Calculated properties

Task: estimate the DFT-r2SCAN result for HfPd6Al in Amm2.
Answer: theoretical density 11.54 g/cc, ⟨d_NN⟩ 2.739 Å, lattice parameter a 7.827 Å, unit-cell parameter b 5.573 Å and c lattice constant 16.70 Å

Task: estimate the DFT-r2SCAN result for In4Al3N7 in R3m.
Answer: effective mass of electrons 0.19 m0

Task: estimate the PET-MAD-S 1.6 (machine-learned potential) result for AlB2N2Sb in P3m1.
Answer: E_form -0.05 eV per atom

Task: estimate the DFT-PBEsol result for Rb5RhTeO2 in P4/mmm (remark: doubtful).
Answer: effective mass of electrons 4.11 m0

Task: estimate the DFT-PBEsol result for Cd4MgS4Te in Imm2.
Answer: calculated lowest direct bandgap 0.687 eV

Q: What does DFT-HSE06 give for CdZn3S2Se2 in Pmm2?
A: The B_0 is 64 GPa.

Task: estimate the DFT-PBEsol result for Li3PO4 in Pnma (+2% biaxial strain in the (010) plane).
Answer: volume per atom 10.1 Å³/atom
Measurements on unstrained Li3PO4 (Pnma) find a volume of 9.89 Å³/atom (diffraction).

Q: What does DFT-PBEsol give for NbPtTe4 in P2/m (remark: doubtful: it includes the strain energy of another functional's geometry)?
A: The E_form is -0.34 eV per atom.

Q: What does DFT-r2SCAN give for LaLiIn5 in P4/mmm?
A: The volume per atom is 25.5 Å³/atom.

Q: What does DFT-r2SCAN give for NiAg2Mn2O6 in R3 (at 6 GPa)?
A: The volume per atom is 10.9 Å³/atom.

Task: estimate the OFR2 result for LiMoPO in Pmma (remark: doubtful: the cell isn't fully relaxed).
Answer: average DOS within approximately ±0.2 eV of the Fermi level 0.620 states/eV per atom

Q: What does DFT-PBEsol give for TiZrVS6 in P3m1?
A: The net magnetization is 0.11 μB per atom.

Task: estimate the DFT-PBEsol result for HfTiGe in P-62m (-1% uniaxial strain along [11-20]).
Answer: volume per atom 17.2 Å³/atom

Task: estimate the DFT-PBEsol result for Pt4Ag3 in R3.
Answer: volume per atom 15.6 Å³/atom

Task: estimate the PET-OMat-S (machine-learned potential) result for Sc3Ni in Cmcm.
Answer: volume per atom 20.6 Å³/atom

Q: What does TM give for Sc2S2Te in Immm?
A: The calculated lowest direct bandgap is 1.317 eV.

Task: estimate the rev-vdW-DF2 result for Al6Te2Se3S in P3m1 (+2% biaxial strain in the (0001) plane).
Answer: calculated lowest direct bandgap 1.026 eV

Task: estimate the DFT-HSE06 result for Sc2Pt2Ge3 in Cmcm.
Answer: calculated bandgap energy 0.00 eV

Q: What does PET-OMat-S (machine-learned potential) give for Sc2PdAu in P4/mmm?
A: The lowest optical-branch frequency at the BZ center (negative for an imaginary mode) is 26.79 cm⁻¹.

Task: estimate the RPA@r2SCAN result for ZnGe3C2 in P3m1.
Answer: E_form 0.80 eV per atom

Q: What does MACE-MPA-0 (machine-learned potential) give for BaCa3Se4 in Cmmm?
A: The volume per atom is 29.4 Å³/atom.

Q: What does DFT-PBEsol give for Mn2MoN in R3m?
A: The average DOS within approximately ±0.2 eV of the Fermi level is 1.031 states/eV per atom, the Fermi-surface average of v_F is 2.574 10⁵ m/s, the spin polarisation near the Fermi level is -7.67 % and the largest on-site spin moment is 1.010 μ_B.

Task: estimate the HSE06+D3 result for C10H8BCl2N2 in P-1 (at 2 GPa).
Answer: calculated bandgap energy 0.37 eV

Task: estimate the DFT-r2SCAN result for HgZn6Te7 in R3m.
Answer: theoretical density 5.976 g/cc, ⟨d_NN⟩ 2.658 Å, lattice parameter a 4.366 Å, c lattice constant 75.03 Å and average of the 4 shortest interatomic distances from the Hg site 2.790 Å

Task: estimate the PET-OMat-S (machine-learned potential) result for Ag2Co8Ni in C2/m.
Answer: lowest optical-branch frequency at the BZ center (negative for an imaginary mode) 107.6 cm⁻¹

Task: estimate the SCAN result for rock-salt SrO in Fm-3m (+3% biaxial strain in the (110) plane, other dimensions held).
Answer: strain energy E_s 20.47 meV atom⁻¹ and half-trace of the in-plane stress tensor (compression negative) 6.027 GPa

Q: What does DFT-r2SCAN give for V in Im-3m (+2.25% uniaxial strain along [111])?
A: The lattice parameter a is 2.986 Å, the theoretical density is 6.359 g/cc, the ⟨d_NN⟩ is 2.567 Å, the d_min(V–first shell) is 2.567 Å, the largest V–ligand distance in the first coordination shell is 2.642 Å and the ⟨ε_⊥⟩ is -1.014 %.
Experimentally, unstrained V (Im-3m) has a = 3.02 Å (diffraction) and a density of 6100 kg/m³, or 6.1 g/cm³ (at STP).

Task: estimate the PET-OMAD-S (machine-learned potential) result for YTi2S4I in P4/mmm (-1% biaxial strain in the (001) plane).
Answer: strain energy E_s 3.255 meV atom⁻¹ and half-trace of the in-plane stress tensor (compression negative) -2.167 GPa

Q: What does MACE-MPA-0 (machine-learned potential) give for B5PAs3Sb in R3m (+0.5% biaxial strain in the (0001) plane)?
A: The strain energy E_s is 0.627 meV atom⁻¹ and the half-trace of the in-plane stress tensor (compression negative) is 1.423 GPa.

Q: What does rVV10 give for InSbS3 in P3m1?
A: The B_0 is 40 GPa.

Q: What does SCAN+rVV10 give for Sn4Te3SeH4I4 in R3m (remark: doubtful: it includes the strain energy of another functional's geometry)?
A: The E_form is 0.04 eV per atom.

Task: estimate the OFR2 result for NiGaF6 in R-3 (spins ferromagnetic).
Answer: net magnetization 0.12 μB per atom